Simulation summary

We ran r2SCAN meta-GGA on zinc-blende BeS [F-43m] (+0.75% biaxial strain in the (111) plane) and found that its hole effective mass m_h* harmonically averaged over directions is 0.495 mₑ, its ΔE vs. the undeformed cell is 1.116 meV per atom and its average in-plane normal stress (+ tensile, − compressive) is 1.732 GPa. We ran DFT (PBEsol) on ordered CdHf0.5Zr0.5N2 [No. 74] (ordered, space group Imma, 62% unlike pairs) and found that its bulk elastic modulus is 201 GPa. When Ag1 Cl6 Cs2 La1 [No. 225] is calculated with HSE06@PBE, the calculated VBM–CBM gap is 5.24 eV. When La1 N1 O2 Ti1 [No. 51] is calculated with r2SCAN meta-GGA (remark: doubtful: two programs disagree under PBEsol), the effective mass of electrons is 0.50 mₑ. When Cs1 K2 O2 Rh1 [No. 139] ((001) plane strained biaxially by +2%) is calculated with vdW-DF-cx, the largest local magnetic moment (spin contribution) is 1.270 μ_B. When Mg2 Mo1 O5 [No. 5] is calculated with HSE06+BSE, the binding energy E_bind of the lowest momentum-direct exciton is 1.544 eV and the energy of the lowest optically active exciton is 3.046 eV. When C4 Si3 [No. 12] is calculated with Tersoff (force field), the V/N is 9.7 Å^3/atom. When ZnHg3P8 [C2/m] (-0.75% biaxial strain in the (100) plane) is calculated with r²SCAN+D3(BJ), the electronic density of states near the Fermi level (within about 0.4 eV) is 0.166 states/eV per atom, the ΔE vs. the undeformed cell is 0.659 meV per atom and the average in-plane normal stress (+ tensile, − compressive) is -0.753 GPa. When Pd12AuSn3 [P4/mmm] (-1% uniaxial strain along [001]) is calculated with PET-OMat-S (machine-learned potential), the ΔE vs. the undeformed cell is 0.377 meV per atom and the stress along the uniaxial loading direction (positive for tension) is -0.730 GPa. We ran HSE06 hybrid DFT on Ca1 Cl4 K2 [No. 139] and found that its V/N is 32.7 Å^3/atom. We ran PET-OMat-S (machine-learned potential) on NaInMoF6 [P312] and found that its lowest optical phonon frequency at Γ (imaginary shown as negative) is 26.04 cm^-1. When Rh2AgGe [P4/mmm] (P4/mmm order with 33% unlike pairs) is calculated with HISS+SOC (remark: doubtful: it includes the strain energy of another functional's geometry), the energy relative to the Fm-3m ordering is -118.9 meV per atom. We ran rSCAN on Ir7 Sb1 [No. 225] (in the unit cell of Pt7Sb) and found that its electronic density of states near the Fermi level (within about 0.2 eV) is 0.814 states/eV per atom. When beta-BBO (barium metaborate) (-1% [0001] uniaxial strain) is calculated with DFT (PBEsol), the ΔE vs. the undeformed cell is 0.193 meV per atom and the stress along the uniaxial loading direction (positive for tension) is -0.465 GPa. When Pt1 S6 V2 [No. 12] is calculated with r²SCAN+D3(BJ), the V/N is 17.4 Å^3/atom. When C2H8CdI2N4S2 [P21/c] is calculated with rVV10, the effective mass of electrons is 0.70 mₑ. When Ca8Te3SeCl8 [C2/m] is calculated with SevenNet-0 (machine-learned potential), the V/N is 28.7 Å^3/atom. When Nb1 Pt3 S4 Se4 [No. 187] is calculated with r²SCAN+D3(BJ), the enthalpy of formation is -0.19 eV/atom. We ran DFT (PBEsol) on Cu1 La2 Pd2 [No. 12] and found that its enthalpy of formation is -0.59 eV/atom. When Cs2NiBrCl5 [I4mm] (+1.2% biaxial strain in the (001) plane) is calculated with sX-LDA, the calculated VBM–CBM gap is 1.36 eV. When La1 Ni4 Sb2 [No. 166] is calculated with HISS, the electronic density of states near the Fermi level (within about 0.2 eV) is 0.397 states/eV per atom. We ran rev-vdW-DF2 on Kr (krypton) [No. 166] and found that its lowest photon energy hν with α ≥ 10 μm⁻¹ is 7.676 eV, its reflectivity R(λ = 589 nm) is 3.904 %, its 589 nm refractive index is 1.492, its Im(ñ) at 589 nm is 0.000, its 193 nm refractive index is 1.667 and its Im(ñ) at 193 nm is 0.000. Measurements on Kr (solid, Fm-3m) find a refractive index of 1.367 (at 589 nm, 67 K). We ran HSE03+SOC on Ru2In3Pb [Pmna] and found that its electronic density of states near the Fermi level (within about 0.4 eV) is 0.474 states/eV per atom. When Al1 Li1 Mg2 Se4 [No. 121] is calculated with MACE-MPA-0+D3(BJ) (machine-learned potential), the V/N is 24.3 Å^3/atom. When Al1 Cu6 Pt1 [No. 187] is calculated with PET-OMat-S (machine-learned potential), the V/N is 12.7 Å^3/atom. We ran OFR2 on PtFe [R-3m] and found that its V/N is 13.7 Å^3/atom. Measurements on PtFe (P4/mmm) find a volume of 13.80 Å³/atom (diffraction). We ran PBEsol+DMFT on C2 Mg1 Ni1 O6 [No. 148] and found that its largest screened d-shell local moment in the paramagnetic phase is 1.874 μ_B and its largest instantaneous d-shell magnetic moment is 1.907 μ_B. When pyrochlore bismuth tin oxide is calculated with HSE06 hybrid DFT, the unit-cell edge length a is 10.61 Å, the crystallographic density D_x is 8.546 g/cc and the ⟨d_NN⟩ is 2.127 Å. When Cr1 Rh2 Zr1 [No. 47] is calculated with PET-OMat-S (machine-learned potential), the enthalpy of formation is -0.44 eV/atom. We ran DFT (PBEsol) on Be1 Cd3 Se2 Te2 [No. 25] and found that its enthalpy of formation is -0.43 eV/atom. When C8H8ClNO6 [No. 2] (6 GPa) is calculated with HSEsol, the calculated VBM–CBM gap is 3.10 eV. When Fe4 Ga1 Ir2 Sn1 [No. 115] is calculated with HSE06 hybrid DFT, the enthalpy of formation is -0.27 eV/atom.